Task: estimate the SCAN result for zinc-blende BSb.
Answer: volume per atom 18.2 A^3/atom

Q: What does MACE-MPA-0+D3(BJ) (machine-learned potential) give for tetragonal HfGeO4 in #115?
A: The volume per atom is 10.5 A^3/atom.
In the lab, HfGeO4 (I41/a) shows a volume of 10.34 Å³/atom (diffraction).

Q: What does r²SCAN+rVV10 give for rhombohedral B2O3 in #167?
A: The volume per atom is 9.6 A^3/atom.
Experimentally, B2O3 (P3121) has a volume of 9.05 Å³/atom (diffraction).

Q: What does MACE-MPA-0+D3(BJ) (machine-learned potential) give for monoclinic Hg6S2SeTe3 in #8 (ε_biax = +1% in the (001) plane)?
A: The volume per atom is 31.3 A^3/atom.